Li2O in Pnma | vdW-DF2 | volume 8.3 Å^3/atom; vs experimental value: Li2O (Fm-3m): volume = 8.18 Å³/atom (diffraction)